Simulation summary

LDA predicts that a sheet of Ge3H has an ionization potential of 4.54 eV. WC gives the (001) surface plane of rock-salt SnTe (Fm-3m, #225) (15.7 Å thick) an ionization potential of 4.18 eV. HSE06@PBE predicts that the (11-20) surface plane of 2H-AlP (5.8 Å thick) has an ionization potential of 6.25 eV. HSE06@PBE gives a sheet of 1T-HfS2 (P-3m1) (5 layers) an ionization potential of 6.76 eV. PBEsol predicts that the (11-20) surface plane of rhombohedral ordered GaP₀.₂As₀.₈ (R3m, #160) (7.9 Å thick) has an ionization potential of 5.03 eV. r2SCAN gives the (110) surface plane of zircon-type HfSiO₄ (4.7 Å thick) an ionization potential of 8.22 eV. r2SCAN+D4 predicts that a sheet of trigonal ordered GaSe₀.₅S₀.₅ (P3m1, #156) (N = 4 layers) has an ionization potential of 5.60 eV. r2SCAN+rVV10 predicts that a sheet of rhombohedral Sb₂SeTe₂ (R3m, #160) (N = 3 layers) (remark: doubtful) has an ionization potential of 5.55 eV. PBE predicts that the (100) surface of α-As2Te3 (C2/m) (20.9 Å film) has an ionization potential of 4.80 eV. r2SCAN predicts that the (001) surface plane of rutile (TiO₂) (4.4 Å thick) has an ionization potential of 5.62 eV. Experiment gives the (001) surface of TiO2 (P42/mnm) an ionisation energy of 7.36 eV (single crystal, (001) face, photoelectron spectroscopy). r2SCAN+rVV10 predicts that the (010) surface plane of monoclinic indium aluminum gallium phosphide (In₃AlGaP₅) (Cm, #8) (4.0 Å thick) has an ionization potential of 5.79 eV. PBE predicts that the (10-10) surface of wurtzite InP (P63mc) (14.3 Å film) has an ionization potential of 5.08 eV. In experiments on InP (F-43m), the ionisation energy is 5.7 eV (photoemission threshold).